ScNbOs2(110) slab in Fm-3m, no. 225
functional: r2SCAN meta-GGA
work function Φ: 4.37 eV

HfSi in Fm-3m, no. 225
functional: GGA-PBE
calculated energy gap: 0.00 eV

4H-BaMnO3 in P6_3/mmc, no. 194
functional: r2SCAN+U
atomic volume: 12.7 Å^3/atom
measured: BaMnO3 (R-3m): volume 12.93 Å³/atom (diffraction)

FeAsSe in Pmn2_1, no. 31
functional: r2SCAN meta-GGA
atomic volume: 16.2 Å^3/atom

CsSnBr3 in Pna2_1, no. 33
functional: r2SCAN+rVV10
energy required to release solid Br: 1.33 eV per atom
relative mass loss Δm/m_0 for the first Br removal step: 24.4 %

Hf2V3Cr in R-3m
functional: GGA-PBE
atomic volume: 16.0 Å^3/atom

half-Heusler LiMgSb
functional: r2SCAN meta-GGA
atomic volume: 24.3 Å^3/atom

Rh2UO6 in P4_2/mnm, no. 136
functional: r2SCAN meta-GGA
theoretical density: 8.43 g/cc
formation energy with respect to competing phases: -43 meV per atom
atomization energy per atom: 5.70 eV per atom

Sr3CaSiI4 in C2/m
functional: HSE06 under pressure (with r2SCAN+rVV10's cells and pressures)
HSE06 minimum direct gap deformation potential dE_g^dir/d ln V: 3.59 eV

CoCu3In2 in P6_3/mmc, no. 194
functional: r2SCAN meta-GGA
calculated energy gap: 0.00 eV

TmAlCO in P6_3mc, no. 186
functional: r2SCAN meta-GGA
theoretical density: 7.23 g/cc
formation energy with respect to competing phases: 14 meV per atom

CoPt3Sn2Se12 in P2
functional: r2SCAN+rVV10
net magnetization: 0.00 μB per atom